DFT results

| formula | symmetry | system | experiment | method | result |
|---|---|---|---|---|---|
| cubic Zn4B6O13 | I-43m | - | volume 9.08 Å³/atom (280 K, diffraction) | r2SCAN | V/N 9.0 Å3/atom |
| tetragonal Nb3Te2 | I4/mmm | - | - | r2SCAN | current spin polarisation (positive for majority spin) 0.00 %; lowest Drude plasma frequency in any crystal direction 1.22 eV; ω_p (maximum over directions) 4.90 eV; ρλ product 18.1 10⁻¹⁶ Ω m²; best-axis resistivity scaling figure of merit ρ_0 × λ 12.7 10⁻¹⁶ Ω m²; resistivity–mean free path product along the least favorable axis 127.9 10⁻¹⁶ Ω m² |
| monoclinic hexaindium heptasulfide (In6S7) | P2_1/m | - | - | a photodiode's simulation (drift-diffusion, with HSE06's gap and carriers and r²SCAN+rVV10's spectrum) | photodiode cut-off frequency 9.62 GHz; efficiency-bandwidth product 6.27 GHz; saturation current density J_sat 6567.4 A/cm² |
| monoclinic Lu2PbTe4 | P2/m | - | - | r²SCAN+rVV10 | r2SCAN phonon thermal conductivity in the a direction at 300 K from Boltzmann transport theory 1.49 W/(m K); κ_L along b at 300 K (r2SCAN, phonon BTE) 1.90 W/(m K); phonon thermal conductivity along the c axis at 300 K from r2SCAN Boltzmann transport calculations 1.29 W/(m K); r2SCAN BTE mean free path Λ_50 at 50% thermal conductivity accumulation at 300 K 20.4 nm; isotope-pure κ_ph at T = 300 K, averaged over directions (BTE, r2SCAN) 1.52 W/(m K); 4-phonon to total scattering rate ratio for heat-carrying modes (phonon BTE, r2SCAN, 300 K) 9.6 % |
| trigonal Al2CaSi2 | P-3m1 | start: PBEsol | - | G0W0 from PBEsol | electron lifetime at 2 eV (G0W0 on PBEsol) 9.7 fs; inelastic mean free path λ for electrons at 2 eV from one-shot GW with a PBEsol starting point 6.2 nm; hole lifetime at 2 eV (G0W0 on PBEsol) 6.1 fs; hole λ_inel (2 eV, G₀W₀ on PBEsol) 3.2 nm; inelastic mean free path λ for electrons at 5 eV from one-shot GW with a PBEsol starting point 1.5 nm |
| La4Ga2O9 | P21/c | - | - | r2SCAN | G 49 GPa; Young's modulus (Y) 129 GPa |
| tetragonal GaAg2BS4 | I-4 | temperature: 600, bands: hse06, carriers: electrons, doping: 19 | - | strained cells' levels (r²SCAN, without spin-orbit coupling) | electron DP constant 6.9 eV |
| ZrPdSb | Pnma | - | - | r2SCAN | G 35 GPa; Young's modulus (Y) 97 GPa |
| orthorhombic Mg2OSe | Pmmn | - | - | r2SCAN | formation enthalpy -2.15 eV per atom |
| trigonal Al2Ir3Ti | P-3m1 | - | - | r2SCAN | formation enthalpy -1.00 eV per atom |
| CrB-type RuTh | - | - | - | r2SCAN | incompressibility 120 GPa |
| rhombohedral CuGeAsTe | R3m | - | - | HSE06+D3 | total magnetic moment per atom 0.00 μB per atom |
| orthorhombic In5Ag2Na | Immm | (100) surface plane | - | r2SCAN | work function φ 4.01 eV |
| hexagonal InTaHf2C2 | P6_3/mmc | - | - | r2SCAN | electron-phonon resistivity at 300 K 17.5 μΩ-cm |
| hexagonal Al3PdTa2 | P6_3/mmc | - | - | PBEsol | crystallographic density D_x 9.98 g/cm³; E_compound − E_competing phases -30 meV per atom; total DOS at the Fermi energy 0.26 per eV per atom |
| monoclinic InNi2Ge | P2_1/m | - | - | anisotropic Eliashberg theory in r²SCAN | anisotropic Eliashberg T_c (r2SCAN, with any spin-orbit correction) 0.0 K |
| orthorhombic OsCs3O4 | Pnma | - | - | r2SCAN | incompressibility 29 GPa |
| monoclinic MgLa2GeO6 | P2_1/c | (100) surface plane | - | r2SCAN | surface formation energy 1.38 J/m2 |
| spinel cobalt manganite | - | temperature: 300, mass of: Mn, mass: 300.0 | - | Boltzmann equation in r²SCAN+U, with Mn's mass set to 300 | r2SCAN+U BTE mode-averaged phonon linewidth normalized by frequency at 300 K with mass substitution on one element 1.04 %; off-diagonal fraction of the phonon thermal conductivity at 300 K in an r2SCAN+U BTE calculation with the mass of one atomic species changed 1.67 %; proportion of heat-carrying phonon scattering caused by 4-phonon interactions at 300 K (Peierls-Boltzmann equation, r2SCAN with a Hubbard U correction, one element assigned a different mass) 7.8 %; mean free path Λ_50 at which the normalised cumulative κ_lat reaches 0.5 (r²SCAN+U BTE, one element's mass modified, T = 300 K) 172.4 nm |
| antiperovskite InLa3O | Pm-3m | - | - | r2SCAN | r2SCAN λ⟨ω²⟩ with spin-orbit correction where applied 102 meV²; logarithmic average phonon frequency ω_log in r2SCAN, including any spin-orbit correction 13.1 meV; B_c(0 K) 0 mT |
| orthorhombic Zn2SiO5 | Imm2 | - | - | ensemble Monte Carlo (on r²SCAN's valleys corrected by HSE06) | Monte Carlo electron mobility along the field 70 cm2/V·s; mean electron energy ⟨E⟩ (F = 300 kV/cm) 0.078 eV; average electron velocity over the first 50 nm at 300 kV/cm 1.095 10⁷ cm/s; drift velocity of electrons in an electric field of 300 kV/cm 1.12 10⁷ cm/s |
| rhombohedral Ti3O | R-3c | NSP calculation | - | r2SCAN | crystallographic density D_x 4.88 g/cm³; energy of cohesion 5.74 eV per atom; total DOS at the Fermi energy 0.434 per eV per atom |
| orthorhombic tetraphosphorus trisulfide (P4S3) | Pnma | - | P4S3 (α, Pnma): bulk modulus 5.9 GPa (298 K, isothermal) | r²SCAN+D4 | incompressibility 9 GPa |
| monoclinic Sr3Ge2N2 | P2_1/m | - | - | r2SCAN | incompressibility 55 GPa |